Simulation summary

formula & symmetry & system & observed & functional & remark & mean atomic volume [Å^3/atom] \\
\hline
Sc4Pt2PdNi & R-3m, rhombohedral & external pressure of 12 GPa & - & MACE-MPA-0 (machine-learned potential) & - & 16.1 \\
hexagonal Pd2Si & - & - & volume 13.94 Å³/atom (diffraction) & PET-OMAD-S (machine-learned potential) & - & 13.9 \\
Cu2CdIn2Se5 & Cm & +0.8% biaxial strain in the (001) plane & - & r2SCAN meta-GGA & - & 25.5 \\
CoPd2 & C2/m, monoclinic & spin-paired calculation & - & r2SCAN meta-GGA & - & 13.4 \\
La2AsPO8 & I-4, tetragonal & uniaxially strained by +2% along [100] & - & PET-OMAD-S (machine-learned potential) & doubtful: the cells may differ in a second way, such as a distortion that only some of them made, so their differences needn't come from the stated change & 13.2 \\
C3H6N8O6 & P-1 & at 1 GPa & C3H6N8O6 (P-1) at ambient pressure: volume 10.13 Å³/atom (298 K, diffraction) & rVV10 & - & 9.4 \\
CrGa3 & I4/mmm, tetragonal & - & - & HSE06 hybrid DFT & not the ground state; doubtful & 16.2 \\
TiTa2NiSi4 & Pmm2 & at 3 GPa & - & PET-OMat-S (machine-learned potential) & - & 14.5 \\
SO2 & Aea2 & - & volume 18.45 Å³/atom (143 K, diffraction) & vdW-DF2 & - & 17.3 \\
MgTaCo2 & Fm-3m, cubic & - & - & MS1 & - & 13.5 \\
chalcopyrite AgGaTe2 & - & - & volume 29.51 Å³/atom (diffraction) & r2SCAN meta-GGA & - & 30.6 \\
Sn3As2Se6 & P-3 & - & - & r²SCAN-L & - & 28.7 \\
Ag3Cu3Sn2 & R3m, rhombohedral & - & - & DFT (PBEsol) & - & 16.1 \\
VNi2Al & P4/mmm, tetragonal & (001) biaxial strain, ε = +2% & - & DFT (PBEsol) & - & 11.7 \\
cubic Laves phase CaPt2 & - & - & - & BLYP & - & 20.1 \\
NpAsS & P4/nmm, tetragonal & - & - & PET-OMat-S (machine-learned potential) & - & 20.1 \\
TiTe3 & P4/mmm, tetragonal & - & - & DFT (PBEsol) & - & 27.5 \\
tiemannite (HgSe) & - & - & volume 27.98 Å³/atom (diffraction) & rev-vdW-DF2 & - & 30.1 \\
C4H7BrINTe2 & Cc & - & - & r²SCAN+D4 & - & 15.9 \\
ZnCd3SeTe3 & Amm2, orthorhombic & - & - & PET-MAD-S 1.6 (machine-learned potential) & - & 31.9 \\
Ba2RhPdSn4 & Amm2 & - & - & DFT (PBEsol) & - & 26.2 \\
Ba2Al2O5 & P4/mmm, tetragonal & external pressure of 5 GPa & - & HSE06 hybrid DFT & - & 12.8 \\
Ti5CrMn6 & Immm, orthorhombic & external pressure of 10 GPa & - & vdW-DF-C09 & - & 11.9 \\
W2NiPt & Pmmm, orthorhombic & - & - & r²SCAN-L & - & 14.5 \\
Nb2AuC & P6_3/mmc, hexagonal & - & - & r2SCAN meta-GGA & - & 15.0 \\
K2NiF4-type La2NiO4 & - & uniaxially strained by +3% along [001] & unstrained La2NiO4 (I4/mmm): volume 13.52 Å³/atom (diffraction) & DFT (PBEsol) & not the ground state; doubtful & 13.0 \\
La2Zr2O7 & Fd-3m & +1.2% biaxial strain in the (111) plane & unstrained La2Zr2O7 (Fd-3m): volume 14.35 Å³/atom (diffraction) & HSE06 hybrid DFT & - & 14.5 \\
Ba2PbO2S2 & P2_1/m, monoclinic & - & - & r2SCAN meta-GGA & - & 24.0 \\
MgTl2CdF6 & P4/mmm & - & - & PET-MAD-S 1.6 (machine-learned potential) & - & 15.4 \\
InBi2Te4 & R-3m, rhombohedral & R-3m ordered phase, 20% dissimilar pairs & - & r²SCAN+D3(BJ) & - & 33.4 \\
YbI2 & Pnnm & - & - & r2SCAN meta-GGA & - & 40.3 \\
CoNiAl2 & I4/mmm, tetragonal & - & - & revTPSS & - & 11.5 \\